monoclinic Tl₂Ca₂O₅ (C2/m); DFT-HSE06; calculated minimum vertical gap between the valence and conduction bands 1.74 eV
tetragonal ZnGa₂SiN₄ (I-42m); DFT-HSE06; calculated minimum vertical gap between the valence and conduction bands 3.92 eV; calculated electronic band gap Eg with SOC included 3.92 eV
rhombohedral Tl₂Ga₃Al₃Te₁₀ (R32); DFT-HSE06; calculated minimum vertical gap between the valence and conduction bands 1.52 eV
monoclinic Sn₂₃O₄₄ (C2/m); DFT-HSE06; calculated minimum vertical gap between the valence and conduction bands 2.30 eV
orthorhombic InGaGeAs₂ (Imm2); DFT-HSE06; calculated minimum vertical gap between the valence and conduction bands 0.63 eV
NaSi3As3 (Pbam); DFT-HSE06; calculated minimum vertical gap between the valence and conduction bands 2.04 eV
rock-salt calcium telluride; r2SCANh; calculated minimum vertical gap between the valence and conduction bands 3.64 eV; calculated electronic band gap Eg with SOC included 2.19 eV; theoretical density 4.29 g/cm^3; decomposition energy ΔEd (compound minus competing phases) -1026 meV/atom; vs observed: optical gap 4.1 eV, density 4.33 g/cm³ (B1)
orthorhombic KAlHF₃ (Cmmm); DFT-HSE06; calculated minimum vertical gap between the valence and conduction bands 8.60 eV
BaGeF6 (R-3m); DFT-HSE06; calculated minimum vertical gap between the valence and conduction bands 8.58 eV
orthorhombic Tl₂PtSe₂ (Pbam); DFT-HSE06; calculated minimum vertical gap between the valence and conduction bands 1.23 eV
orthorhombic CuGe₂P₃ (Imm2); DFT-HSE06; calculated minimum vertical gap between the valence and conduction bands 0.59 eV; vs observed: CuGe2P3 (E1, F-43m): optical gap 0.9 eV (powder, 300 K, diffuse reflection)
LiPrO2 (P21/c); DFT-HSE06 (remark: 4f levels left out); calculated minimum vertical gap between the valence and conduction bands 5.28 eV
orthorhombic PtSiS (Pca2₁); DFT-HSE06; calculated minimum vertical gap between the valence and conduction bands 2.35 eV; calculated electronic band gap Eg with SOC included 1.84 eV
alpha-manganese telluride; DFT-HSE06; calculated minimum vertical gap between the valence and conduction bands 2.14 eV; calculated electronic band gap Eg with SOC included 1.07 eV; vs observed: smallest direct gap 1.3 eV (NiAs type, approximate), optical gap 1.3 eV (B8)
orthorhombic La₃AlO₆ (Cmc2₁); DFT-HSE06; calculated minimum vertical gap between the valence and conduction bands 5.89 eV; theoretical density 5.79 g/cm^3; decomposition energy ΔEd (compound minus competing phases) 20 meV/atom
triclinic Mg₄HgCd₂ZnSb₁₆ (P1); DFT-HSE06; calculated minimum vertical gap between the valence and conduction bands 0.83 eV